SCAN+rVV10 gives RaP2O6 in P-31m a formation energy of -2.6 eV/atom.
r²SCAN gives Sr2HfPtO6 in C2/m (+3% biaxial strain in the (001) plane) a lattice constant a of 10.12 Å, a lattice constant b of 5.829 Å, a lattice constant c of 5.663 Å, a density of 8.013 g/cm³, a mean distance to the nearest neighbour of 2.134 Å and a shortest distance from Pt to its first shell of neighbours of 2.026 Å.
r²SCAN+rVV10 gives 2H-VTe2 (using the MoTe2 cell parameters) a net magnetic moment of 0.3 μB/atom.
SCAN+rVV10 gives Te4AsP3I4 in P3m1 (remark: doubtful) a mean electron effective mass of 0.24 m_e.
PBEsol+D3(BJ) predicts that PbCl4 in I-42m has a lowest optical phonon at the zone centre (negative if imaginary) of 57.47 cm⁻¹.
MS-B86bl predicts that Y4FeRuNi2 in I4/mmm ((110) biaxial strain, ε∥ = -2.25%, ε⊥ = 0) has a density of states within about 0.2 eV of the Fermi level of 0.389 states/eV per atom.
Experimentally, CaGa2Se4 (Fddd) has a volume of 25.00 Å³/atom (diffraction). r²SCAN gives CaGa2Se4 in Cccm a volume of 25 Å³/atom.
HSE06+D3(BJ) gives BiSbTe2I2 in Pm a volume of 35 Å³/atom.
MACE-MPA-0 (machine-learned potential) gives Zr4GaSnN2 in P-6m2 an elastic constant C44 of 84.63 GPa, a Poisson's ratio (Hill average) of 0.292, a longitudinal speed of sound in a polycrystal of 5.916 km/s, a transverse speed of sound in a polycrystal of 3.205 km/s and an elastic Debye temperature of 415.8 K.
r²SCAN predicts that Rb3BiF6 in R3 has a mean electron effective mass of 1.74 m_e.
r²SCAN predicts that Ti2W in I4/mmm (-1.5% (001) biaxial strain) (remark: without LO-TO splitting) has a highest zone-center phonon frequency of 273 cm-1.
r²SCAN gives Sn4CdS3Se2 in I4mm a lowest optical phonon at the zone centre (negative if imaginary) of -113.4 cm⁻¹.
HSE06+D3(BJ) gives ZrMoS3Te in P3m1 a volume of 20 Å³/atom.
rMS-RPBEl predicts that ordered AlP0.875As0.125 in P3m1 has a mean electron effective mass of 0.34 m_e.
r²SCAN gives MgCu2SiO3Se in Cm a mean electron effective mass of 0.40 m_e.
r²SCAN+D3(BJ) predicts that Ge4S7Te in Pm (on the lattice of Hf4S7Te) has a mean distance to the nearest neighbour of 2.493 Å and a mean distance from the Ge site to its first shell of neighbours of 2.501 Å.
GGA-PBEsol predicts that CaScSe2 in P4/mmm has a phonon-limited resistivity at 300 K of 40 μΩ cm.
GGA-PBEsol predicts that CuCoZnGa in F-43m has a density of states within about 0.2 eV of the Fermi level of 0.590 states/eV per atom, a mean Fermi velocity of 5.081 10⁵ m/s, a spin polarisation near the Fermi level of -14.08 %, a shear modulus (Hill average) of 41.59 GPa, a Young's modulus (Hill average) of 114.9 GPa and an elastic constant C11 of 171.4 GPa.
r²SCAN+SOC gives RuPtAl2 in P4/mmm a volume of 14 Å³/atom.
GGA-PBEsol predicts that InAl3SbAs3 in Pm has a volume of 26 Å³/atom.
In the lab, YCrO3 (orthorhombic perovskite, Pnma) shows an ordered moment of 2.45 μB (for Cr, 12 K, neutron powder diffraction). rVV10+U predicts that YCrO3 in R-3c (remark: not the ground state) has a largest spin moment on one atom of 2.717 μB.
GGA-PBEsol predicts that Al3BP3As in Pmm2 (-0.75% (001) biaxial strain) (remark: without LO-TO splitting) has a highest zone-center phonon frequency of 648 cm-1.
PET-OMat-S (machine-learned potential) predicts that MnGa in Cmcm (+3.6% shear deformation between [100] and [010]) has a lowest optical phonon at the zone centre (negative if imaginary) of 58.69 cm⁻¹.
r²SCAN+D3(BJ) gives C3BrN in P2_1/m (at 1 GPa) a volume of 17 Å³/atom.
HSE06+D3(BJ) predicts that CuSnS3 in R-3 (-1.5% uniaxial strain parallel to [0001]) has a density of states within about 0.2 eV of the Fermi level of 0.503 states/eV per atom.
vdW-DF-cx gives Al3BN2P2 in P-4m2 a mean electron effective mass of 0.37 m_e.
GGA-PBEsol predicts that Ti3W5 in I-4m2 has a calculated band gap of 0.0 eV.
SevenNet-l3i5 (machine-learned potential) predicts that NbZn2Si in P4/mmm (remark: doubtful: it relaxed to a cell whose proportions differ from the given one's by over 8%) has a shear modulus (Hill average) of 47.05 GPa, a Young's modulus (Hill average) of 127.3 GPa, an elastic constant C11 of 207.9 GPa, an elastic constant C12 of 150.8 GPa, an elastic constant C13 of 106.0 GPa and an elastic constant C33 of 179.8 GPa.
r²SCAN+rVV10 gives Fe5MoGe2 in P-4m2 a net magnetic moment of 1.6 μB/atom.
MACE-MPA-0 (machine-learned potential) gives Ni2AuCu3 in P4/mmm a lowest optical phonon at the zone centre (negative if imaginary) of 90.81 cm⁻¹.
HSE predicts that Cd3HgSb4AsP3 in Cm has a calculated band gap of 0.0 eV.
HSE gives HfZr2MoN4 in P3m1 a calculated band gap of 0.0 eV.